formula & space group & system & functional & result & experiment \\
\hline
GeSiCSn & P3m1 & - & PET-OMAD-S (machine-learned potential) & formation energy 0.36 eV/atom & - \\
Mg₃SSe₂ & P3m1 & - & LDA (VWN) & hole mass (harmonic mean over directions) 0.560 m_e & - \\
Cd₂BVO₆ & R3 & - & PBEsol & electron effective mass 1.06 m_e & - \\
NaCaAlAs₂ & Pmmm & - & PBE+D4 & formation energy -0.04 eV/atom & - \\
fluorite MgF₂ & - & - & PBE0 & theoretical smallest direct gap 9.799 eV & MgF2 (P42/mnm): optical gap = 11.8 eV (single crystal) \\
Fe₅Co₄Ni & Cmmm & - & PET-OMat-S (machine-learned potential) & volume 11.5 Å³/atom & - \\
Ni & - & - & PBEsol & bulk modulus 231 GPa & bulk modulus = 187.6 GPa (0 K) \\
VWN2Se2 & P4/mmm & +1.5% biaxial strain in the (001) plane & r2SCAN+rVV10 & magnetic moment 0.29 μB/atom & - \\